Calculated properties

| compound | space group | case | theory | remark | result | measured |
|---|---|---|---|---|---|---|
| tetragonal CaLaSe2 | P4/mmm, tetragonal | - | RPA@r2SCAN | - | formation energy -2.13 eV per atom | - |
| orthorhombic InAl2PSb2 | Imm2, orthorhombic | - | r2SCAN | - | hole mass (harmonic mean over directions) 0.195 m_e | - |
| orthorhombic ordered Hf0.5Ti0.5Nb2 | Amm2, orthorhombic | (1+1) SL | HSE06 | - | volume 18.5 Å³ per atom | - |
| tetragonal BaCrNiAs2 | I-4m2, tetragonal | - | LDA | - | theoretical band gap 0.00 eV | - |
| tetragonal Zr3Ru2Ir | P4/mmm, tetragonal | - | PBEsol | - | density of states within about 0.4 eV of the Fermi level 0.622 states/eV per atom; shear modulus (Hill average) 68.53 GPa; Young's modulus (Hill average) 184.7 GPa; elastic constant C11 290.6 GPa; elastic constant C12 167.9 GPa; elastic constant C13 149.5 GPa | - |
| Pd2AuSn | Fm-3m | - | PBEsol | - | formation energy -0.41 eV per atom | - |
| tetragonal VMn2 | I4/mmm, tetragonal | - | PBEsol+DMFT | - | largest lasting moment of a d shell in the paramagnet 0.459 μB; largest instantaneous moment of a d shell 2.012 μB; mass enhancement of the quasiparticles 1.489 | - |
| zinc-blende cadmium(II) selenide | F-43m, cubic | - | LDA | - | longitudinal speed of sound in a polycrystal 3.708 km/s; transverse speed of sound in a polycrystal 1.688 km/s; elastic Debye temperature 188.7 K | CdSe (P63mc): longitudinal speed of sound 3.86 km/s (single crystal, 300 K, piezoelectrically active mode), transverse speed of sound 1.622 km/s (polycrystal, 295 K, ultrasonic pulse-echo), Debye temperature 180 K |
| trigonal MnCdSe2 | P-3m1, trigonal | (1+1) SL | MACE-MPA-0 (machine-learned potential) | - | shear modulus (Hill average) 14.87 GPa; Young's modulus (Hill average) 41.40 GPa; highest zone-centre vibration of the computed cell 159.8 cm⁻¹; Poisson's ratio (Hill average) 0.392; longitudinal speed of sound in a polycrystal 3.717 km/s; transverse speed of sound in a polycrystal 1.567 km/s | - |
| tetragonal CeSnO4 | P4/mmm, tetragonal | (1+1) SL | r2SCAN | - | volume 12.2 Å³ per atom | - |
| α-silver gallate | R-3m, rhombohedral | - | r2SCAN+D3(BJ) | - | volume 11.8 Å³ per atom | AgGaO2 (Pna21): volume 13.59 Å³/atom (293 K, diffraction) |
| hexagonal Mn2Al4GaGe | P-6m2, hexagonal | (1+1) SL | PBEsol | - | magnetic moment 0.12 μB per atom | - |
| orthorhombic phosphorus nitride dichloride | Cmc21, orthorhombic | - | GW (G0W0@HSE06) | - | theoretical band gap 7.87 eV | - |
| monoclinic Ba2SrMgSe4 | P2/m, monoclinic | - | r2SCAN | - | formation energy -2.05 eV per atom | - |
| cubic HfAuGa | F-43m, cubic | - | PBEsol | - | formation energy -0.53 eV per atom | - |
| LaPd2SbP | P4/nmm | - | PBEsol | - | volume 19.9 Å³ per atom | - |
| monoclinic Cu4TiGeS6 | Cm, monoclinic | - | HSE06 | - | theoretical band gap 1.07 eV | - |
| PtSn4-type IrSn4 | - | - | PET-OMat-S (machine-learned potential) | - | formation energy -0.19 eV per atom | - |
| orthorhombic ordered Zr0.5Ti0.5MnCo | Imm2, orthorhombic | (1+1) SL | r2SCAN | doubtful: it relaxed to a cell whose proportions differ from the given one's by over 8% | density of states within about 0.4 eV of the Fermi level 0.639 states/eV per atom; spin polarisation near the Fermi level -18.36 %; shear modulus (Hill average) 82.51 GPa; Young's modulus (Hill average) 204.0 GPa; highest zone-centre vibration of the computed cell 351.7 cm⁻¹; largest spin moment on one atom 3.109 μB | - |
| monoclinic PdAgAuSe | C2/m, monoclinic | (2+2) SL | PET-OMAD-S (machine-learned potential) | - | volume 17.6 Å³ per atom | - |
| cubic ordered CaSi0.5Ge0.5O3 | Fm-3m, cubic | (1+1) SL | MACE-MPA-0 (machine-learned potential) | - | bulk modulus 179 GPa | - |
| rhombohedral Hf2Zr2CuZnGa2 | R-3m, rhombohedral | (2+2) SL | r2SCAN | - | formation energy -0.34 eV per atom | - |
| tetragonal Hf2Pd2Ni2ZnGa | P-4m2, tetragonal | (2+2) SL | HSE06 | - | theoretical band gap 0.00 eV | - |
| BaSrSb4 | P-1 | 2 + 2 superlattice | PBEsol | - | volume 32.2 Å³ per atom | - |
| tetragonal RbAgC2 | P42/mmc, tetragonal | - | HSE06 | - | theoretical band gap 3.80 eV | - |
| HfTiRhAu3 | P4mm | 1 + 1 superlattice | PBEsol | - | volume 16.8 Å³ per atom | - |
| Co8NiPd | Pmmm | 1 + 1 superlattice | EAM (force field) | - | shear modulus (Hill average) 59.43 GPa; Young's modulus (Hill average) 160.2 GPa; Poisson's ratio (Hill average) 0.348; longitudinal speed of sound in a polycrystal 5.281 km/s; transverse speed of sound in a polycrystal 2.552 km/s; elastic Debye temperature 377.4 K | - |
| cubic HfMn4Zn | F-43m, cubic | - | SevenNet-l3i5 (machine-learned potential) | - | bulk modulus 128 GPa | - |
| hexagonal Rh6FeIr | P-6m2, hexagonal | (1+1) SL | PBEsol | - | density of states within about 0.4 eV of the Fermi level 1.246 states/eV per atom; spin polarisation near the Fermi level 11.87 %; largest spin moment on one atom 3.012 μB | - |
| hexagonal AlAg | P-6m2, hexagonal | (3+3) SL | HSE06 | - | volume 17.0 Å³ per atom | AlAg (R-3m): volume 17.18 Å³/atom (diffraction) |
| hexagonal HgP2 | P63/mmc, hexagonal | - | HSE06 | doubtful: it includes the strain energy of another functional's geometry | formation energy 0.05 eV per atom | - |
| rhombohedral barium zinc oxide | R-3m, rhombohedral | - | PBEsol+D3(BJ) | - | theoretical band gap 2.33 eV | - |